PET-OMat-S (machine-learned potential) predicts that MnFe₂Pd₂Ni₇ in P4mm (remark: without LO-TO splitting) has a highest optical phonon frequency at Γ of 272 cm⁻¹.

PBE predicts that In5AlN4P2 in Cm (remark: without LO-TO splitting) has a highest optical phonon frequency at Γ of 633 cm⁻¹.

PBEsol predicts that CdS in P6₃mc (on the lattice of CdSe) (remark: without LO-TO splitting) has a highest optical phonon frequency at Γ of 251 cm⁻¹. When CdS (F-43m) is measured, the highest zone-centre phonon is 246 cm⁻¹ (film, 4.1 nm, 100 K, in situ resonant Raman).

r2SCAN gives MoSi2-type Hf₂Cu in I4/mmm (remark: without LO-TO splitting) a highest optical phonon frequency at Γ of 163 cm⁻¹.

PBEsol gives BaCaTi₂O₆ in Amm2 (remark: without LO-TO splitting) a highest optical phonon frequency at Γ of 757 cm⁻¹.

LDA predicts that VWSi₂ in Pmmm (remark: without LO-TO splitting) has a highest optical phonon frequency at Γ of 418 cm⁻¹.

PBE predicts that LaScY2O6 in R3 (remark: without LO-TO splitting) has a highest optical phonon frequency at Γ of 569 cm⁻¹.

PET-OMAD-S (machine-learned potential) gives In₆GaAlAs₈ in Pm (remark: without LO-TO splitting) a highest optical phonon frequency at Γ of 327 cm⁻¹.

RPBE gives rock-salt ScBi in Fm-3m (remark: without LO-TO splitting) a highest optical phonon frequency at Γ of 174 cm⁻¹.

PBEsol+D3(BJ) predicts that GaP (-3% biaxial strain in the (001) plane) (remark: without LO-TO splitting) has a highest optical phonon frequency at Γ of 395 cm⁻¹. As measured, unstrained GaP (zincblende, F-43m) has a highest zone-centre phonon of 365 cm⁻¹ (quoted experimental phonon frequency).

vdW-DF2 gives HfWSi in P3m1 (remark: without LO-TO splitting) a highest optical phonon frequency at Γ of 387 cm⁻¹.

PBEsol predicts that LiHS in Ama2 (+6.75% shear strain between [001] and [010]) (remark: without LO-TO splitting) has a highest optical phonon frequency at Γ of 2548 cm⁻¹.

vdW-DF-cx gives Mg₂AsBr in R3m (at 4 GPa) (remark: without LO-TO splitting) a highest optical phonon frequency at Γ of 369 cm⁻¹.

GFN1-xTB (tight binding) gives TiO₂ in P3₂21 (remark: without LO-TO splitting) a highest optical phonon frequency at Γ of 840 cm⁻¹. Experimentally, TiO2 (rutile, P42/mnm) has a highest zone-centre phonon of 826 cm⁻¹ (Raman-active B2g mode).

MACE-MPA-0 (machine-learned potential) predicts that RhTa₃O₈ in P2/m (remark: without LO-TO splitting) has a highest optical phonon frequency at Γ of 675 cm⁻¹.

PBE gives PdGeAs in F4̄3m (on the lattice of NiGeAs) (remark: without LO-TO splitting) a highest optical phonon frequency at Γ of 217 cm⁻¹.

PBEsol predicts that CuPt-ordered InGaAs₂ in R3m (+1.2% biaxial strain in the (0001) plane) (remark: without LO-TO splitting) has a highest optical phonon frequency at Γ of 246 cm⁻¹.

PBE+D3 predicts that Cs₂AgSbI₆ in P4/mmm (remark: without LO-TO splitting) has a highest optical phonon frequency at Γ of 129 cm⁻¹.

PET-OMat-S (machine-learned potential) predicts that ZrNi₆Ge₃Si₃ in P6̄m2 (remark: without LO-TO splitting) has a highest optical phonon frequency at Γ of 411 cm⁻¹.

LDA gives SnMoS₄ in P6̄m2 (+1.5% uniaxial strain along [0001]) (remark: without LO-TO splitting) a highest optical phonon frequency at Γ of 431 cm⁻¹.

PBE gives Ba₂SnTiO₆ in P4mm (remark: without LO-TO splitting) a highest optical phonon frequency at Γ of 692 cm⁻¹.

PBE+D3(BJ) predicts that HfZrSSe₃ in P3m1 (-0.75% biaxial strain in the (0001) plane) (remark: without LO-TO splitting) has a highest optical phonon frequency at Γ of 319 cm⁻¹.

MACE-MPA-0 (machine-learned potential) predicts that AuLiGa in F4̄3m (remark: without LO-TO splitting) has a highest optical phonon frequency at Γ of 289 cm⁻¹.

PBEsol predicts that GaAlN₂ in P3m1 (-1.5% biaxial strain in the (0001) plane) (remark: without LO-TO splitting) has a highest optical phonon frequency at Γ of 834 cm⁻¹.